Simulation summary

compound, symmetry, system, functional, remark, result, experiment
Fe5Ir, C2/m, -, PBEsol+DMFT, -, maximum long-time d-shell magnetic moment in the paramagnetic phase 1.989 Bohr magnetons; largest instantaneous d-shell magnetic moment 2.456 Bohr magnetons, -
ilmenite NaNbO3, -, "+2% biaxial strain in (0001), no Poisson relaxation", DFT-r2SCAN, -, strain-induced change in total energy 9.814 meV/atom; average in-plane stress (tensile positive) 5.885 GPa, -
Zr5C2N3, P-6m2, at the lattice parameters of Nb5C2N3, DFT-HSE06, -, mean density of states in a window of roughly ±0.2 eV centred on EF 0.294 states/eV per atom, -
CsCuF5, Immm, -, vdW-DF, -, atomic volume 16.7 Å³ per atom, -
W2Ru6AlGa3, I4mm, -, PET-MAD-S 1.6 (machine-learned potential), -, formation energy per atom -0.33 eV atom⁻¹, -
Hf2NbSn, P4/mmm, -, DFT-r2SCAN, -, lowest zone-centre optic mode frequency (negative when imaginary) 97.89 cm-1, -
CsRbSbF5, Amm2, -0.8% (100) biaxial strain, PET-MAD-S 1.6+D3(BJ) (machine-learned potential), -, atomic volume 19.5 Å³ per atom, -
BaPtCu, P-6m2, at the lattice parameters of BaPtZn, HSEsol+SOC, -, mean density of states in a window of roughly ±0.2 eV centred on EF 0.310 states/eV per atom; average Fermi velocity 7.741 10⁵ m/s, -
Sc5C3N, P6_3mc, +1.5% [0001]/[1-100] shear strain, DFT-PBEsol, -, strain-induced change in total energy -0.024 meV/atom; σ_shear 0.293 GPa, -
Ta2Al, I4/mmm, -, DFT-HSE06, -, atomic volume 17.4 Å³ per atom, -
In3Al2P3Sb2, R3m, +0.75% [11-20]/[0001] shear strain, SevenNet-0 (machine-learned potential), without LO-TO splitting, highest optical phonon frequency at Γ 400 cm-1, -
Al3GaC2O2, Fmm2, -, SCAN+rVV10, -, formation energy per atom -1.31 eV atom⁻¹, -
LaPdMnGe2, I-4m2, at 10 GPa, DFT-PBEsol, -, atomic volume 17.3 Å³ per atom, -
BaFeAsO6, P312, at the lattice parameters of BaRuAsO6, DFT-r2SCAN, without LO-TO splitting, highest optical phonon frequency at Γ 688 cm-1, -
NaScO2, I4_1/amd, -, vdW-DF3-opt1, -, atomic volume 11.2 Å³ per atom, NaScO2 (R-3m): volume = 11.77 Å³/atom (diffraction)
CaLiYIn, F-43m, at the lattice parameters of CaLiScIn, DFT-r2SCAN, without LO-TO splitting, highest optical phonon frequency at Γ 294 cm-1, -
Cu2CdSiS4, Pmn21, "+1.5% uniaxial strain along [010], other dimensions held", DFT (LDA), -, theoretical energy gap 0.92 eV, "unstrained Cu2CdSiS4 (orthorhombic, Pmn21): band gap = 2.45 eV"
Ti2Ge, P6_3/mmc, -, DFT (LDA), -, atomic volume 14.8 Å³ per atom, -
Hg5S4Te, R3m, -, Stillinger-Weber (force field), -, K0 62 GPa, -
Ba2LuO3F, P4/nmm, -, DFT-HSE06, -, Debye temperature from elastic constants 309.5 K, -
ScInN2, I4_1/amd, -, DFT-r2SCAN, -, hole effective mass (harmonic mean over directions) 0.565 m_0, -
NbWRu6Si4, I4/mmm, -, WC, -, atomic volume 13.3 Å³ per atom, -
KTlZn2F6, Fm-3m, -, WC, doubtful, hole effective mass (harmonic mean over directions) 1.399 m_0, -
cubic perovskite SrFeO3, Pm-3m, -, WC, -, net spin moment 0.70 μB/atom, "saturation moment per atom = 0.7 μB (in a saturating field, 4 K, pulsed-field magnetization along [111])"
Au2GeSe3, Cc, -, DFT-HSE06, -, theoretical Eg^dir 1.697 eV, -
Ta2PtPd, Cmmm, +1% (001) biaxial strain, DFT-PBEsol, -, atomic volume 16.0 Å³ per atom, -
Ag5Al, P4/mmm, at 3 GPa, DFT-r2SCAN, -, lowest zone-centre optic mode frequency (negative when imaginary) 59.08 cm-1, -
MgGaAlS2Te2, P1, -, AK13, -, hole effective mass (harmonic mean over directions) 1.696 m_0, -
ErNbAl4, F-43m, -, DFT-HSE06, -, atomic volume 17.6 Å³ per atom, -
NbW3Ti2C3, P3m1, -, WC, -, mean density of states in a window of roughly ±0.2 eV centred on EF 0.450 states/eV per atom, -
L12 Au3Cu, -, +2% (110) biaxial strain, DFT (LDA), -, strain-induced change in total energy 7.372 meV/atom; average in-plane stress (tensile positive) 4.380 GPa, -
Mg2Al2S2Se3, P-3m1, -, PET-MAD-S 1.6+D3(BJ) (machine-learned potential), -, C44 14.67 GPa; Voigt-Reuss-Hill Poisson ratio ν_VRH 0.265, -